First-principles data

Task: estimate the DFT-r2SCAN result for GaAl<sub>3</sub>P<sub>2</sub>Sb<sub>2</sub> (R3m) ([11-20], [1-100] shear strain component = +3.6%) (remark: without LO-TO splitting).
Answer: highest Γ-point phonon frequency 435 cm^-1

Q: What does PET-MAD-S 1.6 (machine-learned potential) give for α-titanium (P6<sub>3</sub>/mmc)?
A: The V/N is 17.4 Å³ per atom.
Experiment gives it a volume of 17.64 Å³/atom (diffraction).

Task: estimate the DFT-r2SCAN result for AgGaSiSe<sub>4</sub> (I-4) (remark: without LO-TO splitting).
Answer: highest Γ-point phonon frequency 408 cm^-1

Task: estimate the GFN1-xTB (tight binding) result for Al6P5As (P-4m2).
Answer: elastic modulus C<sub>44</sub> 47.06 GPa, Poisson's ratio (Voigt–Reuss–Hill average) 0.278, H<sub>V</sub> (empirical estimate) 5.459 GPa, aggregate compressional wave velocity V<sub>P</sub> 6.826 km/s, shear sound speed (polycrystalline) 3.784 km/s and Debye temperature from elastic constants 451.6 K